DFT results

At the PBE level, SiO2 (space group C2/c) (+0.8% biaxial strain in the (010) plane) shows a cell length a of 9.024 Å, a b-axis length of 5.015 Å, a lattice parameter c of 9.050 Å, a calculated density of 2.103 g/cc, a mean NN distance of 1.632 Å and a d_min(O–first shell) of 1.627 Å. As measured, unstrained SiO2 (hexagonal quartz-like) has a density of 2.65 g/cm³.
According to RPBE, cubic FeSi (space group No. 225) (remark: not the ground state) has a D(E) averaged from about 0.2 eV below to about 0.2 eV above EF of 1.499 states/eV per atom, a mean Fermi velocity ⟨vF⟩ of 2.727 10⁵ m/s, a spin polarization P close to the Fermi level of -58.33 %, a largest atomic spin magnetic moment of 1.600 Bohr magnetons and a relative energy vs. the P213 polymorph of 737.2 meV atom⁻¹.
According to PBE, orthorhombic TaTi2NbSi8 (space group No. 38) has a volume of 14.7 Å^3/atom.
At the PBE level, hexagonal Be3InPSb2 (space group No. 187) (in the Be3InPAs2 lattice) shows a D(E) averaged from about 0.2 eV below to about 0.2 eV above EF of 0.230 states/eV per atom.
According to r2SCAN+D3(BJ), trigonal ordered ZrS1.4Se0.6 (space group No. 156) (remark: doubtful: the gap is so narrow that the bands may be inverted) has a me* of 0.54 m_0.
At the PBE level, monoclinic PrPtNiGa2 (space group No. 14) shows a cell length a of 8.736 Å, a b-axis length of 5.441 Å, a lattice parameter c of 8.305 Å and a lattice parameter β (conventional cell) of 103.0 degrees.
According to optB88-vdW, zinc-blende GaN (space group F-43m) has a polycrystalline shear modulus in the Voigt-Reuss-Hill approximation of 100.4 GPa, a Hill-averaged Young's modulus of 251.5 GPa, a C11 of 249.4 GPa, a C12 of 129.8 GPa and a C44 of 142.0 GPa. As measured, it has a C11 of 285 GPa (4.7 K, picosecond acoustics). As measured, GaN (F-43m) has a Young's modulus of 293 GPa (film, Berkovich nanoindentation), a C12 of 149 GPa (film, 515 nm, 295 K, surface Brillouin scattering) and a C44 of 157.7 GPa (film, 515 nm, 295 K, surface Brillouin scattering). As measured, GaN (P63mc) has a shear modulus of 123 GPa (isotropic average of measured elastic constants).
According to HSE06@PBE, Ga3PAs2 (space group Imm2) (-0.75% uniaxial strain along [001]) has a computed minimum direct band gap of 1.351 eV.
According to GFN1-xTB (tight binding), Al3PAs2 (space group Imm2) has a volume of 21.5 Å^3/atom.
According to PET-OMat-S (machine-learned potential), orthorhombic ordered W0.5Mo0.5O3 (space group No. 63) (ordered, space group Cmcm, 100% unlike pairs) has a volume of 14.3 Å^3/atom.
At the SevenNet-0 (machine-learned potential) level, orthorhombic Zr4Cu4HgGe (space group No. 65) (ε_biax = +1% in the (010) plane) shows an E(ε) − E(0) of 1.564 meV atom⁻¹ and an average in-plane stress (tensile positive) of 1.427 GPa.
At the LDA level, CuSb4AlTe8 (space group C2/m) (-2% uniaxial strain along [010]) shows an E(ε) − E(0) of 2.150 meV atom⁻¹ and a uniaxial stress (tension positive) of -1.282 GPa.
At the PBEsol level, GeTiO4 (space group P-3m1) (+2.25% uniaxial strain along [11-20]) shows a cell length a of 5.726 Å, a lattice parameter c of 18.86 Å, a calculated density of 2.251 g/cc, a mean NN distance of 1.755 Å, a d_min(Ge–first shell) of 1.737 Å and a distance from Ge to its farthest first-shell neighbor of 1.750 Å.
At the PBEsol level, tetragonal KLaCd2O4 (space group No. 123) (+0.5% axial strain in the [100] direction) shows a D(E) averaged from about 0.2 eV below to about 0.2 eV above EF of 0.096 states/eV per atom, an E(ε) − E(0) of 0.116 meV atom⁻¹ and a uniaxial stress (tension positive) of 0.564 GPa.
According to LDA, In4TeSe2S (space group P3m1) has a polycrystalline shear modulus in the Voigt-Reuss-Hill approximation of 14.92 GPa, a Hill-averaged Young's modulus of 38.32 GPa, a C11 of 68.09 GPa, a C12 of 22.10 GPa, a C13 of 15.45 GPa and a C33 of 37.53 GPa.
At the WC level, cubic SrTl (space group No. 221) (in the SrCd lattice) shows a D(E) averaged from about 0.2 eV below to about 0.2 eV above EF of 0.595 states/eV per atom and a mean Fermi velocity ⟨vF⟩ of 7.554 10⁵ m/s.